First-principles data

Q: What does LDA give for a neutral vacancy on the aluminum sublattice in Ga$_{2}$AlBAs$_{4}$ in #160 (72 atoms/cell)?
A: The theoretical occupied-unoccupied gap is 0.000 eV.

Q: What does optB86b-vdW give for tin substituting for silicon in CaCo$_{2}$SiGe in #107 (1/5 substitution)?
A: The density of states N(E) averaged over approximately E$_{F}$ ± 0.4 eV is 0.567 states/eV per atom.

Task: estimate the r²SCAN result for bismuth substituting for calcium in orthorhombic CaVO$_{3}$ (1/8 substitution).
Answer: density of states N(E) averaged over approximately E$_{F}$ ± 0.4 eV 0.371 states/eV per atom, spin polarization near the Fermi level 97.64 % and max. atomic spin moment m$_{s}$ 1.015 μ_B

Task: estimate the LDA result for iridium substituting for cobalt in MoCoGa in #216 (1/8 substitution).
Answer: substitutional energy 0.24 eV

Task: estimate the vdW-DF-cx+U+SOC result for neutral titanium on the strontium site (site 1 of 2) in Sr$_{3}$Ti$_{2}$SnO$_{9}$ in #164 (30 atoms/cell).
Answer: total spin moment m$_{s}$ of the cell 1.998 μ_B, max. atomic spin moment m$_{s}$ 1.703 μ_B and magnitude of the largest atomic orbital magnetic moment 0.039 μ_B

Q: What does HSE06 give for the (100) surface plane of Ca$_{4}$GeS$_{5}$ in #79 (8.9 Å thick film)?
A: The E$_{vac}$ − E$_{VBM}$ is 4.73 eV.

Q: What does HSE06+D3(BJ) give for Cl substituting for S in AgHS in Aem2 (1 in 8)?
A: The theoretical widest band gap in the vicinity of the Fermi level is 1.778 eV and the theoretical occupied-unoccupied gap is 0.000 eV.

When GaS (3-layer polytype, R-3m) is measured, the band gap is 2.55 eV (film, room-temperature photoluminescence).
Q: What does PBEsol give for GaS in #166?
A: The theoretical widest band gap in the vicinity of the Fermi level is 1.401 eV and the theoretical occupied-unoccupied gap is 1.401 eV.

Task: estimate the HSE06 result for the (110) surface of CoPdNi2 in P4/mmm (9.1 Å film) (remark: doubtful: it includes the strain energy of another functional's geometry).
Answer: E$_{surf}$ 0.88 J/m²

Task: estimate the GLLB-SC result for BaMg$_{2}$SbBi in #8.
Answer: theoretical electronic band gap 1.65 eV

Q: What does SevenNet-l3i5 (machine-learned potential) give for RuSn$_{2}$ in #140?
A: The incompressibility is 103 GPa.

Q: What does r2SCAN+rVV10 give for the (010) surface of MnSbS2Cl in Pnma (3.8 Å film) (remark: not the ground state; doubtful: it includes the strain energy of another functional's geometry)?
A: The E$_{surf}$ is 0.37 J/m².

Task: estimate the HSE06 result for BaNbRhAs$_{2}$ in #119.
Answer: density of states N(E) averaged over approximately E$_{F}$ ± 0.2 eV 0.387 states/eV per atom

Q: What does PBEsol give for bismuth substituting for yttrium in Y$_{2}$V$_{2}$O$_{7}$ in #227 (1/8 substitution)?
A: The substitutional energy is 6.21 eV.

Q: What does DSH give for ruthenium substituting for hafnium in scheelite HfGeO$_{4}$ (with 25% ruthenium) (remark: doubtful: differences from other cells or methods may come from unequal k-meshes, smearings or other settings)?
A: The max. atomic spin moment m$_{s}$ is 1.476 μ_B.

Task: estimate the TM result for vanadium substituting for silicon (site 4 of 4) in SiO$_{2}$ in #5 (with 5% vanadium).
Answer: total spin moment m$_{s}$ of the cell 1 μ_B and max. atomic spin moment m$_{s}$ 0.907 μ_B

Q: What does rev-vdW-DF2 give for TaMo$_{2}$BC in #26 (remark: doubtful: it includes the strain energy of another functional's geometry)?
A: The energy of mixing ΔE$_{mix}$ (reference states: TaMo$_{2}$B$_{2}$ and TaMo$_{2}$C$_{2}$, both in space group P4/mbm) is 46.67 meV/atom.

Q: What does r²SCAN give for a thin (110)-oriented layer of MgHfZrAg (thickness of about 9 Å, with substitution of the outermost Ag by Zn)?
A: The WF is 3.77 eV.

Task: estimate the vdW-DF3-opt2 result for the (110) surface plane of SrCa$_{2}$Al in #123 (8.0 Å thick film).
Answer: WF 3.07 eV

Q: What does vdW-DF-cx give for the (101) surface plane of BaFe$_{2}$Se$_{4}$ in #87 (12.9 Å thick film) (remark: not the ground state; doubtful)?
A: The WF is 4.69 eV.

Task: estimate the PBEsol result for the (10$\bar{1}$1) surface plane of RhPd in #164 (9.1 Å thick film).
Answer: E$_{surf}$ 2.32 J/m²

Task: estimate the HSE06 result for the (110) surface of SnPtO4 in I41md (9.3 Å film).
Answer: E$_{vac}$ − E$_{VBM}$ 7.94 eV

Task: estimate the r²SCAN result for germanium substituting for silicon (6-fold site) in Zr$_{2}$Ni$_{12}$Si$_{7}$ in #147 (1/14 substitution).
Answer: density of states N(E) averaged over approximately E$_{F}$ ± 0.4 eV 0.506 states/eV per atom

Measurements on CeTiGe (P4/nmm) find a = 4.128, c = 7.908 Å (powder X-ray diffraction).
Q: What does PBEsol give for CeTiGe in #129?
A: The length of lattice vector a is 4.002 Å, the c-axis length is 7.739 Å, the density is 6.983 g/cm³, the mean NN distance is 2.787 Å and the minimum distance between any two atoms is 2.683 Å.

Task: estimate the PBEsol result for a neutral vacancy on the oxygen sublattice (4-fold site) in Sr$_{2}$ZrTiO$_{6}$ in #87 (30 atoms/cell) (remark: doubtful: the moment doesn't fit the electron count, so bands are partly filled on this k-mesh).
Answer: total spin moment m$_{s}$ of the cell 0.585 μ_B and max. atomic spin moment m$_{s}$ 0.111 μ_B

Task: estimate the PET-OMat-S (machine-learned potential) result for a neutral vacancy on the aluminum sublattice (site 1 of 9) in PtNiAl$_{3}$ in #156 (45-atom supercell, elemental reference states).
Answer: E$_{form}$ 2.96 eV

Q: What does MS1 give for manganese substituting for silver (6-fold site) in Ag$_{4}$TeO$_{4}$S in #198 (1/16 substitution) (remark: doubtful: the moment doesn't fit the electron count, so bands are partly filled on this k-mesh)?
A: The total spin moment m$_{s}$ of the cell is 4.25 μ_B and the max. atomic spin moment m$_{s}$ is 4.308 μ_B.

Task: estimate the r²SCAN result for a neutral vacancy on the arsenic sublattice (4-fold site) in AlB$_{3}$P$_{2}$As$_{2}$ in #156 (32-atom supercell, elemental reference states).
Answer: E$_{form}$ 0.21 eV

Q: What does PBEsol give for neutral interstitial hydrogen in InAl$_{5}$N$_{5}$P in #8 (36-atom supercell, elemental reference states)?
A: The E$_{form}$ is 1.67 eV.

Task: estimate the MACE-MPA-0 (machine-learned potential) result for MnFeCo$_{5}$ in #10.
Answer: energy of mixing ΔE$_{mix}$ (reference states: Mn$_{2}$Co$_{5}$ and Fe$_{2}$Co$_{5}$, both in space group R$\bar{3}$m) -6.412 meV/atom

Task: estimate the HSE06 result for SrLaNSe in #29.
Answer: theoretical electronic band gap 2.48 eV

Task: estimate the PBEsol result for nitrogen substituting for oxygen (next to 2 Sc and 1 Ta) in Sc$_{2}$TaNbO$_{8}$ in #71 (with 4.17% nitrogen) (remark: doubtful).
Answer: theoretical widest band gap in the vicinity of the Fermi level 1.282 eV